First-principles data

Crystal, Space group, System, Functional, Remark, Result, measured
CsTlSnCl5Br, Imm2, -, PBEsol, without LO-TO splitting, top optical phonon 293 cm⁻¹, -
PtIn₂, Fm-3m, +2.4% biaxial strain in the (111) plane, r2SCAN, -, lattice constant a 6.456 Å; density 10.50 g/cm³; mean distance to the nearest neighbour 2.754 Å; shortest distance from Pt to its first shell of neighbours 2.754 Å; longest distance from Pt to its first shell of neighbours 2.810 Å; strain normal to the (111) plane -2.557 %, "unstrained PtIn2 (CaF2 type, Fm-3m): a = 6.36 Å; unstrained PtIn2 (damiaoite, Fm-3m): density = 10.94 g/cm³ (given as specific gravity)"
Al₆P₃As₂Sb, Pmm2, on the lattice of Ga6P3As2Sb, HSE06, -, calculated smallest direct gap 1.608 eV, -
Ba₂BiSbO₂Te₃, Cm, -, r2SCAN+D3(BJ), -, hole mass (harmonic mean over directions) 0.296 m_e, -
Li₂InI₃, P-4m2, at 4 GPa, PET-OMAD-S (machine-learned potential), -, volume 28 Å³ per atom, -
orthorhombic copper germanate, -, +0.5% biaxial strain in the (001) plane, HSE06+D3(BJ), not the ground state, net moment 0.2 μB per atom, -
RuCoGaGe, F-43m, -, AM05, -, lowest optical phonon at the zone centre (negative if imaginary) 190.1 cm⁻¹, -
ordered Zr₂As₀.₅P₀.₅, Imma, -, vdW-DF3-opt2, doubtful: it includes the strain energy of another functional's geometry, energy of formation -1.0 eV per atom, -
Pb₂TiSe₂S₂, Fmm2, on the lattice of Cd2TiSe2S2, PBEsol, -, calculated band gap 0.0 eV, -
AgCu₂Sn, I-4m2, -, PET-OMat-S (machine-learned potential), without LO-TO splitting, top optical phonon 164 cm⁻¹, -
tetragonal perovskite potassium niobium oxide, -, -1.5% uniaxial strain along [001], rSCAN, -, calculated band gap 2.0 eV, -
SrMg2Au, Cmcm, -, HSE06, -, density of states within about 0.2 eV of the Fermi level 0.448 states/eV per atom; shear modulus (Hill average) 19.66 GPa; Young's modulus (Hill average) 49.76 GPa; Poisson's ratio (Hill average) 0.266; longitudinal speed of sound in a polycrystal 3.434 km/s; transverse speed of sound in a polycrystal 1.940 km/s, -
La₃CuN₃, P4/mmm, -, r2SCAN, -, energy of formation -1.3 eV per atom, -
Hg₂ZnSeTe₂, I-4m2, -, LAK, -, volume 33 Å³ per atom, -
TiIr, Cmcm, -, r2SCAN+SOC, -, volume 15 Å³ per atom, TiIr (P4/mmm): volume = 15.21 Å³/atom (diffraction)
HfTiPdCu, P4mm, -, optB88-vdW, doubtful: it includes the strain energy of another functional's geometry, energy of formation -0.4 eV per atom, -
Mg₂Zn₂STe₃, Pmm2, +3% uniaxial strain along [100], LDA, -, volume 28 Å³ per atom, -
Ti₂AgAl₃, Cmmm, +1.5% biaxial strain in the (010) plane, r2SCAN, -, calculated band gap 0.0 eV, -
AgSn4, Ccce, -, OFR2, -, volume 25 Å³ per atom, -
GaAl₂P₂As, P3m1, -, CHGNet 0.3.0 (machine-learned potential), -, volume 22 Å³ per atom, -
Ba2ZnSi, R3m, -, PBEsol, -, bulk modulus 22 GPa, -
Ba₂HfZrP₄, P2/m, -, BEEF-vdW, -, density of states within about 0.2 eV of the Fermi level 0.150 states/eV per atom, -
Ca₃AlAsO₃, P6₃/mmc, -, r2SCAN+D4, -, volume 19 Å³ per atom, -
Al₃N₂As, I-4m2, -, PET-MAD-S 1.6 (machine-learned potential), -, lowest optical phonon at the zone centre (negative if imaginary) 158.4 cm⁻¹, -